DFT results

At the Boltzmann equation in PET-OMat, on a structure that the potential relaxed and DFT didn't level, rubidium manganese telluride (Rb2Mn3Te4) (space group No. 72) (temperature: 300) (remark: without scattering by spins) shows a directionally averaged lattice contribution to the thermal conductivity at 300 K (MLFF + BTE) of 0.50 W/mK, a phonon thermal conductivity in the direction of highest conductivity at 300 K from Boltzmann transport calculations with an ML potential of 0.64 W/mK, a lowest directional lattice thermal conductivity at 300 K from the Boltzmann transport equation with a machine-learning interatomic potential of 0.28 W/mK, a highest-to-lowest directional ratio of lattice thermal conductivity κl at 300 K obtained by solving the BTE with a machine learning potential (MLP) of 2.29, an orientation-averaged phonon thermal conductivity at 300 K excluding phonon-isotope scattering (BTE with MLIP force constants) of 0.50 W/mK and a κ_lat (a axis, 300 K, MLIP-BTE) of 0.64 W/mK.

According to Boltzmann equation in PET-OMat, on a structure that the potential relaxed and DFT didn't, TbGa3(BO3)4 (terbium gallium borate) (space group No. 155) (temperature: 300) has a directionally averaged lattice contribution to the thermal conductivity at 300 K (MLFF + BTE) of 3.39 W/mK, a phonon thermal conductivity in the direction of highest conductivity at 300 K from Boltzmann transport calculations with an ML potential of 4.34 W/mK, a lowest directional lattice thermal conductivity at 300 K from the Boltzmann transport equation with a machine-learning interatomic potential of 2.92 W/mK, a highest-to-lowest directional ratio of lattice thermal conductivity κl at 300 K obtained by solving the BTE with a machine learning potential (MLP) of 1.49, an orientation-averaged phonon thermal conductivity at 300 K excluding phonon-isotope scattering (BTE with MLIP force constants) of 3.44 W/mK and an average phonon linewidth-to-frequency ratio at 300 K from the Boltzmann transport equation with a machine-learned interatomic potential of 2.33 %.

According to Boltzmann equation in PET-OMat, on a structure that the potential relaxed and DFT didn't, silver cobalt fluoride (AgCoF6) (space group No. 2) (temperature: 300) (remark: without scattering by spins) has a directionally averaged lattice contribution to the thermal conductivity at 300 K (MLFF + BTE) of 2.71 W/mK, a phonon thermal conductivity in the direction of highest conductivity at 300 K from Boltzmann transport calculations with an ML potential of 4.03 W/mK, a lowest directional lattice thermal conductivity at 300 K from the Boltzmann transport equation with a machine-learning interatomic potential of 1.10 W/mK, a highest-to-lowest directional ratio of lattice thermal conductivity κl at 300 K obtained by solving the BTE with a machine learning potential (MLP) of 3.65, an orientation-averaged phonon thermal conductivity at 300 K excluding phonon-isotope scattering (BTE with MLIP force constants) of 2.71 W/mK and a κ_lat (a axis, 300 K, MLIP-BTE) of 3.00 W/mK.

According to Boltzmann equation in PET-MAD, on a structure that the potential relaxed and DFT didn't, magnesium cadmium oxide (MgCd2O3) (space group No. 36) (temperature: 300) has a directionally averaged lattice contribution to the thermal conductivity at 300 K (MLFF + BTE) of 7.91 W/mK, a phonon thermal conductivity in the direction of highest conductivity at 300 K from Boltzmann transport calculations with an ML potential of 10.68 W/mK, a lowest directional lattice thermal conductivity at 300 K from the Boltzmann transport equation with a machine-learning interatomic potential of 5.83 W/mK, a highest-to-lowest directional ratio of lattice thermal conductivity κl at 300 K obtained by solving the BTE with a machine learning potential (MLP) of 1.83, an orientation-averaged phonon thermal conductivity at 300 K excluding phonon-isotope scattering (BTE with MLIP force constants) of 8.15 W/mK and an average phonon linewidth-to-frequency ratio at 300 K from the Boltzmann transport equation with a machine-learned interatomic potential of 1.39 %.

At the Boltzmann equation in PET-MAD, on a structure that the potential relaxed and DFT didn't level, Mg3TeO6 (magnesium orthotellurate) (space group No. 148) (temperature: 300) shows a directionally averaged lattice contribution to the thermal conductivity at 300 K (MLFF + BTE) of 7.75 W/mK, a phonon thermal conductivity in the direction of highest conductivity at 300 K from Boltzmann transport calculations with an ML potential of 8.04 W/mK, a lowest directional lattice thermal conductivity at 300 K from the Boltzmann transport equation with a machine-learning interatomic potential of 7.17 W/mK, a highest-to-lowest directional ratio of lattice thermal conductivity κl at 300 K obtained by solving the BTE with a machine learning potential (MLP) of 1.12, an orientation-averaged phonon thermal conductivity at 300 K excluding phonon-isotope scattering (BTE with MLIP force constants) of 7.84 W/mK and an average phonon linewidth-to-frequency ratio at 300 K from the Boltzmann transport equation with a machine-learned interatomic potential of 1.70 %.

According to Boltzmann equation in PET-MAD, on a structure that the potential relaxed and DFT didn't, SrSnO3 (strontium stannate) (space group No. 148) (temperature: 300) has a directionally averaged lattice contribution to the thermal conductivity at 300 K (MLFF + BTE) of 6.60 W/mK, a phonon thermal conductivity in the direction of highest conductivity at 300 K from Boltzmann transport calculations with an ML potential of 6.95 W/mK, a lowest directional lattice thermal conductivity at 300 K from the Boltzmann transport equation with a machine-learning interatomic potential of 5.91 W/mK, a highest-to-lowest directional ratio of lattice thermal conductivity κl at 300 K obtained by solving the BTE with a machine learning potential (MLP) of 1.18, an orientation-averaged phonon thermal conductivity at 300 K excluding phonon-isotope scattering (BTE with MLIP force constants) of 6.64 W/mK and an average phonon linewidth-to-frequency ratio at 300 K from the Boltzmann transport equation with a machine-learned interatomic potential of 1.92 %. In experiments on SrSnO3 (Pnma), the thermal conductivity is 4.5 W/(m K) (polycrystal, 295 K).

According to Boltzmann equation in PET-MAD, on a structure that the potential relaxed and DFT didn't, niobium nitride (Nb3N2) (space group No. 167) (temperature: 300) (remark: without scattering by electrons; metallic, and in good metals electrons carry most of the heat; the lattice part leaves out scattering by electrons, so may be too high) has a directionally averaged lattice contribution to the thermal conductivity at 300 K (MLFF + BTE) of 42.07 W/mK, a phonon thermal conductivity in the direction of highest conductivity at 300 K from Boltzmann transport calculations with an ML potential of 45.18 W/mK, a lowest directional lattice thermal conductivity at 300 K from the Boltzmann transport equation with a machine-learning interatomic potential of 40.51 W/mK, a highest-to-lowest directional ratio of lattice thermal conductivity κl at 300 K obtained by solving the BTE with a machine learning potential (MLP) of 1.12, an orientation-averaged phonon thermal conductivity at 300 K excluding phonon-isotope scattering (BTE with MLIP force constants) of 42.09 W/mK and a κ_lat (a axis, 300 K, MLIP-BTE) of 40.51 W/mK.

According to Boltzmann equation in PET-MAD, on a structure that the potential relaxed and DFT didn't, CdTe (cadmium telluride) (space group No. 216) (temperature: 300) has a directionally averaged lattice contribution to the thermal conductivity at 300 K (MLFF + BTE) of 5.61 W/mK, a phonon thermal conductivity in the direction of highest conductivity at 300 K from Boltzmann transport calculations with an ML potential of 5.61 W/mK, a lowest directional lattice thermal conductivity at 300 K from the Boltzmann transport equation with a machine-learning interatomic potential of 5.61 W/mK, a highest-to-lowest directional ratio of lattice thermal conductivity κl at 300 K obtained by solving the BTE with a machine learning potential (MLP) of 1.00, an orientation-averaged phonon thermal conductivity at 300 K excluding phonon-isotope scattering (BTE with MLIP force constants) of 5.74 W/mK and an average phonon linewidth-to-frequency ratio at 300 K from the Boltzmann transport equation with a machine-learned interatomic potential of 3.18 %. In the lab, it shows a thermal conductivity of 7.5 W/(m K) (300 K).

According to Boltzmann equation in PET-MAD, on a structure that the potential relaxed and DFT didn't, sulvanite-type Cu3TaS4 (space group P-43m) (temperature: 300) has a directionally averaged lattice contribution to the thermal conductivity at 300 K (MLFF + BTE) of 4.21 W/mK, a phonon thermal conductivity in the direction of highest conductivity at 300 K from Boltzmann transport calculations with an ML potential of 4.21 W/mK, a lowest directional lattice thermal conductivity at 300 K from the Boltzmann transport equation with a machine-learning interatomic potential of 4.21 W/mK, a highest-to-lowest directional ratio of lattice thermal conductivity κl at 300 K obtained by solving the BTE with a machine learning potential (MLP) of 1.00, an orientation-averaged phonon thermal conductivity at 300 K excluding phonon-isotope scattering (BTE with MLIP force constants) of 4.24 W/mK and an average phonon linewidth-to-frequency ratio at 300 K from the Boltzmann transport equation with a machine-learned interatomic potential of 2.94 %.

According to Boltzmann equation in PET-MAD, on a structure that the potential relaxed and DFT didn't, potassium copper zirconium selenide (KCuZrSe3) (space group No. 63) (temperature: 300) has a directionally averaged lattice contribution to the thermal conductivity at 300 K (MLFF + BTE) of 1.79 W/mK, a phonon thermal conductivity in the direction of highest conductivity at 300 K from Boltzmann transport calculations with an ML potential of 2.43 W/mK, a lowest directional lattice thermal conductivity at 300 K from the Boltzmann transport equation with a machine-learning interatomic potential of 0.53 W/mK, a highest-to-lowest directional ratio of lattice thermal conductivity κl at 300 K obtained by solving the BTE with a machine learning potential (MLP) of 4.57, an orientation-averaged phonon thermal conductivity at 300 K excluding phonon-isotope scattering (BTE with MLIP force constants) of 1.80 W/mK and an average phonon linewidth-to-frequency ratio at 300 K from the Boltzmann transport equation with a machine-learned interatomic potential of 3.85 %.

According to Boltzmann equation in PET-MAD, on a structure that the potential relaxed and DFT didn't, wolframite-type zinc tungstate (temperature: 300) has a directionally averaged lattice contribution to the thermal conductivity at 300 K (MLFF + BTE) of 3.42 W/mK, a phonon thermal conductivity in the direction of highest conductivity at 300 K from Boltzmann transport calculations with an ML potential of 5.13 W/mK, a lowest directional lattice thermal conductivity at 300 K from the Boltzmann transport equation with a machine-learning interatomic potential of 2.01 W/mK, a highest-to-lowest directional ratio of lattice thermal conductivity κl at 300 K obtained by solving the BTE with a machine learning potential (MLP) of 2.56, an orientation-averaged phonon thermal conductivity at 300 K excluding phonon-isotope scattering (BTE with MLIP force constants) of 3.43 W/mK and an average phonon linewidth-to-frequency ratio at 300 K from the Boltzmann transport equation with a machine-learned interatomic potential of 3.41 %. In the lab, it shows a thermal conductivity of 3.17 W/(m K) (along b, 300 K, steady-state longitudinal heat flow).

According to Boltzmann equation in PET-MAD, on a structure that the potential relaxed and DFT didn't, zinc-blende beryllium selenide (temperature: 300) has a directionally averaged lattice contribution to the thermal conductivity at 300 K (MLFF + BTE) of 103.43 W/mK, a phonon thermal conductivity in the direction of highest conductivity at 300 K from Boltzmann transport calculations with an ML potential of 103.43 W/mK, a lowest directional lattice thermal conductivity at 300 K from the Boltzmann transport equation with a machine-learning interatomic potential of 103.43 W/mK, a highest-to-lowest directional ratio of lattice thermal conductivity κl at 300 K obtained by solving the BTE with a machine learning potential (MLP) of 1.00, an orientation-averaged phonon thermal conductivity at 300 K excluding phonon-isotope scattering (BTE with MLIP force constants) of 243.55 W/mK and an average phonon linewidth-to-frequency ratio at 300 K from the Boltzmann transport equation with a machine-learned interatomic potential of 0.18 %.

According to Boltzmann equation in PET-MAD, on a structure that the potential relaxed and DFT didn't, LaScSe3 (space group Pnma) (temperature: 300) has a directionally averaged lattice contribution to the thermal conductivity at 300 K (MLFF + BTE) of 2.17 W/mK, a phonon thermal conductivity in the direction of highest conductivity at 300 K from Boltzmann transport calculations with an ML potential of 2.47 W/mK, a lowest directional lattice thermal conductivity at 300 K from the Boltzmann transport equation with a machine-learning interatomic potential of 1.94 W/mK, a highest-to-lowest directional ratio of lattice thermal conductivity κl at 300 K obtained by solving the BTE with a machine learning potential (MLP) of 1.28, an orientation-averaged phonon thermal conductivity at 300 K excluding phonon-isotope scattering (BTE with MLIP force constants) of 2.21 W/mK and an average phonon linewidth-to-frequency ratio at 300 K from the Boltzmann transport equation with a machine-learned interatomic potential of 1.48 %.

At the Boltzmann equation in PET-MAD, on a structure that the potential relaxed and DFT didn't level, In2Se2S (space group P61) (temperature: 300) shows a directionally averaged lattice contribution to the thermal conductivity at 300 K (MLFF + BTE) of 1.40 W/mK, a phonon thermal conductivity in the direction of highest conductivity at 300 K from Boltzmann transport calculations with an ML potential of 1.53 W/mK, a lowest directional lattice thermal conductivity at 300 K from the Boltzmann transport equation with a machine-learning interatomic potential of 1.34 W/mK, a highest-to-lowest directional ratio of lattice thermal conductivity κl at 300 K obtained by solving the BTE with a machine learning potential (MLP) of 1.14, an orientation-averaged phonon thermal conductivity at 300 K excluding phonon-isotope scattering (BTE with MLIP force constants) of 1.41 W/mK and an average phonon linewidth-to-frequency ratio at 300 K from the Boltzmann transport equation with a machine-learned interatomic potential of 2.66 %.

At the Boltzmann equation in PET-MAD, on a structure that the potential relaxed and DFT didn't level, Cd2AsI (space group No. 122) (temperature: 300) shows a directionally averaged lattice contribution to the thermal conductivity at 300 K (MLFF + BTE) of 0.54 W/mK, a phonon thermal conductivity in the direction of highest conductivity at 300 K from Boltzmann transport calculations with an ML potential of 0.56 W/mK, a lowest directional lattice thermal conductivity at 300 K from the Boltzmann transport equation with a machine-learning interatomic potential of 0.53 W/mK, a highest-to-lowest directional ratio of lattice thermal conductivity κl at 300 K obtained by solving the BTE with a machine learning potential (MLP) of 1.05, an orientation-averaged phonon thermal conductivity at 300 K excluding phonon-isotope scattering (BTE with MLIP force constants) of 0.54 W/mK and an average phonon linewidth-to-frequency ratio at 300 K from the Boltzmann transport equation with a machine-learned interatomic potential of 8.00 %.

According to Boltzmann equation in PET-MAD, on a structure that the potential relaxed and DFT didn't, copper mercury gallium sulfide (CuHg2GaS4) (space group No. 82) (temperature: 300) has a directionally averaged lattice contribution to the thermal conductivity at 300 K (MLFF + BTE) of 0.71 W/mK, a phonon thermal conductivity in the direction of highest conductivity at 300 K from Boltzmann transport calculations with an ML potential of 0.73 W/mK, a lowest directional lattice thermal conductivity at 300 K from the Boltzmann transport equation with a machine-learning interatomic potential of 0.66 W/mK, a highest-to-lowest directional ratio of lattice thermal conductivity κl at 300 K obtained by solving the BTE with a machine learning potential (MLP) of 1.11, an orientation-averaged phonon thermal conductivity at 300 K excluding phonon-isotope scattering (BTE with MLIP force constants) of 0.71 W/mK and an average phonon linewidth-to-frequency ratio at 300 K from the Boltzmann transport equation with a machine-learned interatomic potential of 5.35 %.

At the Boltzmann equation in PET-MAD, on a structure that the potential relaxed and DFT didn't level, InCdAgPo3 (space group No. 8) (temperature: 300) (remark: without scattering by electrons; metallic, and in good metals electrons carry most of the heat; the lattice part leaves out scattering by electrons, so may be too high) shows a directionally averaged lattice contribution to the thermal conductivity at 300 K (MLFF + BTE) of 1.73 W/mK, a phonon thermal conductivity in the direction of highest conductivity at 300 K from Boltzmann transport calculations with an ML potential of 1.83 W/mK, a lowest directional lattice thermal conductivity at 300 K from the Boltzmann transport equation with a machine-learning interatomic potential of 1.63 W/mK, a highest-to-lowest directional ratio of lattice thermal conductivity κl at 300 K obtained by solving the BTE with a machine learning potential (MLP) of 1.12, an orientation-averaged phonon thermal conductivity at 300 K excluding phonon-isotope scattering (BTE with MLIP force constants) of 1.73 W/mK and a κ_lat (a axis, 300 K, MLIP-BTE) of 1.79 W/mK.

According to Boltzmann equation in PET-OMat, on a structure that the potential relaxed and DFT didn't, BaCr2O4 (space group Pmmn) (temperature: 300) (remark: without scattering by spins) has a directionally averaged lattice contribution to the thermal conductivity at 300 K (MLFF + BTE) of 12.92 W/mK, a phonon thermal conductivity in the direction of highest conductivity at 300 K from Boltzmann transport calculations with an ML potential of 16.98 W/mK, a lowest directional lattice thermal conductivity at 300 K from the Boltzmann transport equation with a machine-learning interatomic potential of 5.31 W/mK, a highest-to-lowest directional ratio of lattice thermal conductivity κl at 300 K obtained by solving the BTE with a machine learning potential (MLP) of 3.20, an orientation-averaged phonon thermal conductivity at 300 K excluding phonon-isotope scattering (BTE with MLIP force constants) of 13.19 W/mK and a κ_lat (a axis, 300 K, MLIP-BTE) of 16.49 W/mK.

At the Boltzmann equation in PET-MAD, on a structure that the potential relaxed and DFT didn't level, alpha-boron oxide (temperature: 300) shows a directionally averaged lattice contribution to the thermal conductivity at 300 K (MLFF + BTE) of 8.10 W/mK, a phonon thermal conductivity in the direction of highest conductivity at 300 K from Boltzmann transport calculations with an ML potential of 9.77 W/mK, a lowest directional lattice thermal conductivity at 300 K from the Boltzmann transport equation with a machine-learning interatomic potential of 4.75 W/mK, a highest-to-lowest directional ratio of lattice thermal conductivity κl at 300 K obtained by solving the BTE with a machine learning potential (MLP) of 2.06, an orientation-averaged phonon thermal conductivity at 300 K excluding phonon-isotope scattering (BTE with MLIP force constants) of 8.47 W/mK and an average phonon linewidth-to-frequency ratio at 300 K from the Boltzmann transport equation with a machine-learned interatomic potential of 1.22 %. When B2O3 (amorphous) is measured, the thermal conductivity is 0.58 W/(m K) (300 K).

At the Boltzmann equation in PET-MAD, on a structure that the potential relaxed and DFT didn't level, calcium bismuth selenide (CaBi2Se4) (space group No. 166) (temperature: 300) shows a directionally averaged lattice contribution to the thermal conductivity at 300 K (MLFF + BTE) of 2.28 W/mK, a phonon thermal conductivity in the direction of highest conductivity at 300 K from Boltzmann transport calculations with an ML potential of 3.11 W/mK, a lowest directional lattice thermal conductivity at 300 K from the Boltzmann transport equation with a machine-learning interatomic potential of 0.64 W/mK, a highest-to-lowest directional ratio of lattice thermal conductivity κl at 300 K obtained by solving the BTE with a machine learning potential (MLP) of 4.83, an orientation-averaged phonon thermal conductivity at 300 K excluding phonon-isotope scattering (BTE with MLIP force constants) of 2.30 W/mK and an average phonon linewidth-to-frequency ratio at 300 K from the Boltzmann transport equation with a machine-learned interatomic potential of 2.70 %.

According to Boltzmann equation in PET-MAD, on a structure that the potential relaxed and DFT didn't, Sr2Si5N8 (space group No. 31) (temperature: 300) has a directionally averaged lattice contribution to the thermal conductivity at 300 K (MLFF + BTE) of 3.94 W/mK, a phonon thermal conductivity in the direction of highest conductivity at 300 K from Boltzmann transport calculations with an ML potential of 4.73 W/mK, a lowest directional lattice thermal conductivity at 300 K from the Boltzmann transport equation with a machine-learning interatomic potential of 3.52 W/mK, a highest-to-lowest directional ratio of lattice thermal conductivity κl at 300 K obtained by solving the BTE with a machine learning potential (MLP) of 1.34, an orientation-averaged phonon thermal conductivity at 300 K excluding phonon-isotope scattering (BTE with MLIP force constants) of 3.98 W/mK and an average phonon linewidth-to-frequency ratio at 300 K from the Boltzmann transport equation with a machine-learned interatomic potential of 1.84 %.

At the Boltzmann equation in PET-MAD, on a structure that the potential relaxed and DFT didn't level, MgSe (magnesium selenide) (space group No. 225) (temperature: 300, grain: 20) shows a directionally averaged lattice contribution to the thermal conductivity at 300 K (MLFF + BTE) of 10.22 W/mK, a phonon thermal conductivity in the direction of highest conductivity at 300 K from Boltzmann transport calculations with an ML potential of 10.22 W/mK, a lowest directional lattice thermal conductivity at 300 K from the Boltzmann transport equation with a machine-learning interatomic potential of 10.22 W/mK, a highest-to-lowest directional ratio of lattice thermal conductivity κl at 300 K obtained by solving the BTE with a machine learning potential (MLP) of 1.00, an orientation-averaged phonon thermal conductivity at 300 K excluding phonon-isotope scattering (BTE with MLIP force constants) of 10.51 W/mK and an average phonon linewidth-to-frequency ratio at 300 K from the Boltzmann transport equation with a machine-learned interatomic potential of 3.28 %.

At the Boltzmann equation in PET-OMat, on a structure that the potential relaxed and DFT didn't level, tin vanadium oxide (SnVO4) (space group No. 65) (temperature: 300) (remark: without scattering by spins) shows a directionally averaged lattice contribution to the thermal conductivity at 300 K (MLFF + BTE) of 21.82 W/mK, a phonon thermal conductivity in the direction of highest conductivity at 300 K from Boltzmann transport calculations with an ML potential of 25.12 W/mK, a lowest directional lattice thermal conductivity at 300 K from the Boltzmann transport equation with a machine-learning interatomic potential of 17.84 W/mK, a highest-to-lowest directional ratio of lattice thermal conductivity κl at 300 K obtained by solving the BTE with a machine learning potential (MLP) of 1.41, an orientation-averaged phonon thermal conductivity at 300 K excluding phonon-isotope scattering (BTE with MLIP force constants) of 22.24 W/mK and a κ_lat (a axis, 300 K, MLIP-BTE) of 22.51 W/mK.

According to Boltzmann equation in PET-MAD, on a structure that the potential relaxed and DFT didn't, CaWO4 (calcium tungstate) (space group No. 88) (temperature: 300) has a directionally averaged lattice contribution to the thermal conductivity at 300 K (MLFF + BTE) of 2.74 W/mK, a phonon thermal conductivity in the direction of highest conductivity at 300 K from Boltzmann transport calculations with an ML potential of 2.88 W/mK, a lowest directional lattice thermal conductivity at 300 K from the Boltzmann transport equation with a machine-learning interatomic potential of 2.46 W/mK, a highest-to-lowest directional ratio of lattice thermal conductivity κl at 300 K obtained by solving the BTE with a machine learning potential (MLP) of 1.17, an orientation-averaged phonon thermal conductivity at 300 K excluding phonon-isotope scattering (BTE with MLIP force constants) of 2.75 W/mK and an average phonon linewidth-to-frequency ratio at 300 K from the Boltzmann transport equation with a machine-learned interatomic potential of 2.89 %. Experiment gives it a thermal conductivity of 4.6 W/(m K) (single crystal).